DFT results

crystal	symmetry	system	lab value	functional	remark	result
RbTlTe2	I-4	-	-	r²SCAN	-	cell volume per atom 37.7 Å³ per atom
Ag3F4	P21/c	-	-	a test of r²SCAN's magnetic order (no splitting calculated)	-	average altermagnetic splitting ⟨ΔE⟩ from HSE06 0.000 eV
EuB2OF6	P1	-	-	r²SCAN+rVV10	the magnetic order is undecided	largest atom-resolved magnetic moment 6.81 μB; μ0M 0.75 T; E(lowest non-FM order) − E(FM) 0.0 meV per magnetic atom
BeF2	I4132	-	-	PBE	-	total magnetic moment per atom 0.00 μ_B/atom
Na3Nb3O6(BO3)2	P31m	-	-	r²SCAN	-	density 3.60 g/cm^3; formation energy ΔEcp relative to the most competing phases 53 meV/atom; E_coh 6.11 eV per atom
Hf2Bi	I4/mmm	-	-	PBE	-	cell volume per atom 24.1 Å³ per atom
h-SmMnO3	-	-	-	HSE06	-	ΔEf -2.78 eV per atom
CrB4	Immm	-	-	r²SCAN	-	total magnetic moment per atom 0.00 μ_B/atom
beta-SnS	Cmcm	-	SnS (Pnma): band gap 1.01 eV (powder, diffuse reflectance spectroscopy)	HSE06	-	computed VBM–CBM gap 0.56 eV
Li3Be2Al2F13	P312	-	-	the learned potential PET-MAD, at its own relaxed structure and not DFT's	-	equilibrium volume predicted by a machine-learned interatomic potential 11.08 Å³ per atom; ML-potential energy of formation for structures optimised with the same potential -3.505 eV per atom; MLIP energy above competing phases (MLIP-relaxed structures) 68 meV/atom
ZnThO3	Pnma	-	-	HSE06	-	computed VBM–CBM gap 5.08 eV
Ba3FeO5	Ibam	-	-	r²SCAN	-	largest atom-resolved magnetic moment 2.81 μB; μ0M 0.00 T; E(lowest non-FM order) − E(FM) -2 meV per magnetic atom
K3AcBr6	P-6m2	-	-	r²SCAN0	-	total magnetic moment per atom 0.00 μ_B/atom
CeTa4B4	Pmmn	-	-	PBE	-	cell volume per atom 13.1 Å³ per atom
Ba2YFe3O8	P4/mmm	-	-	r²SCAN	-	cell volume per atom 12.9 Å³ per atom
B19 MoRh	Pmma	-	-	r²SCAN	-	density 11.40 g/cm^3; formation energy ΔEcp relative to the most competing phases 0 meV/atom; E_coh 5.73 eV per atom; electronic density of states at the Fermi level N(EF) 0.74 per eV per atom
C15 LuCo2	-	-	-	PBEsol+DMFT at 600 K with a fixed double counting	-	magnetic-ion character at the poorer band edge in DMFT, set to 0 if gapless or if a wide band determines the gap 0.0 %; average long-lived magnetic moment of the Co atoms from DMFT 0.4 μB
TeO2	P21/c	-	TeO2 (P41212): volume 14.70 Å³/atom (diffraction)	r²SCAN+rVV10	-	cell volume per atom 15.3 Å³ per atom
KNdRu4P4	C2/m	-	-	r²SCAN	-	ΔEf -0.90 eV per atom
Rb2LiIrF6	Fm-3m	gap: HSE06, wavelength: 589, thickness: 500	-	an independent-particle absorption spectrum (r²SCAN, shifted to HSE06's gap)	-	computed energy of the absorption threshold above the fundamental gap 0.25 eV; spread in the absorption edge across light polarizations 0.00 eV; absorption coefficient at 589 nm 0.00 per μm; maximum theoretical power conversion efficiency (PCE) of a solar absorber layer 500 nm thick 0.0 %; RI at 589 nm 1.59; birefringence value (Δn) at λ = 589 nm 0.000
Ba4B2ON4	C2/m	-	Ba4B2ON4 (Cmce): volume 19.11 Å³/atom (diffraction)	r²SCAN	-	cell volume per atom 20.3 Å³ per atom
TaSn2	Fddd	-	-	r²SCAN	-	total magnetic moment per atom 0.00 μ_B/atom
PtBrCl	Cm	-	-	HSE06+D3	-	cell volume per atom 25.1 Å³ per atom
TlB2F7	Pa-3	-	-	r²SCAN	-	computed VBM–CBM gap 6.81 eV